Calculated properties

formula, symmetry, system, theory, remark, result, experiment
(100) CaMgGa2Al surface, I-4m2, 4.2 Å film, r²SCAN, -, surface energy σ 0.95 J/m^2, -
(11-20) ScBN2 surface, P3m1, 4.6 Å film, PBEsol, -, conduction band minimum below the vacuum level 1.97 eV, -
stannite Cu2HgSiTe4, I-42m, "substitutional Pt on the Hg site, 1 in 4", r²SCAN, -, lattice parameter a 6.124 Å; length of lattice vector c 11.73 Å; mean distance between the dopant and its 4 nearest neighbours 2.631 Å; volume change per atom -1.852 %, -
Si, Ia-3, "Bi substituting for Si, 1 in 64", r2SCAN+rVV10, -, substitution energy E_sub 1.51 eV, -
PtCu3, I4/mmm, -, PBEsol, -, formation energy -0.11 eV per atom, PtCu3 (Pm-3m): formation enthalpy -43.2 kJ/mol
Mn3WO6, R3, -, GW (G0W0 from r2SCAN), -, computed widest DOS gap near the Fermi level EF 3.047 eV; computed ε(lowest unoccupied) − ε(highest occupied) 3.047 eV, -
VPd12, Im-3, "substitutional Pt on the Pd site, 8.33% Pt", r2SCAN+SOC, -, D(E) averaged from about 0.4 eV below to about 0.4 eV above EF 1.147 states/eV per atom, -
SrZn5, P6/mmm, -, HSE06, -, D(E) averaged from about 0.4 eV below to about 0.4 eV above EF 0.339 states/eV per atom, -
Co2HfSi2, I4/mmm, "substitutional Ir on the Hf site, 1 in 5", r2SCAN+SOC, -, D(E) averaged from about 0.4 eV below to about 0.4 eV above EF 0.502 states/eV per atom, -
Nb4O5, P42/nmc, "substitutional Zr on the Nb site, 1 in 16", r2SCAN+SOC, doubtful: it includes the strain energy of another functional's geometry, substitution energy E_sub -1.21 eV, -
Cs10AgAuO4Te2, I4/mmm, -, rMS-RPBEl, doubtful: it includes the strain energy of another functional's geometry, formation energy -0.92 eV per atom, -
NbIrIn, P-62m, -, PET-OMat-S (machine-learned potential), -, formation energy -0.24 eV per atom, -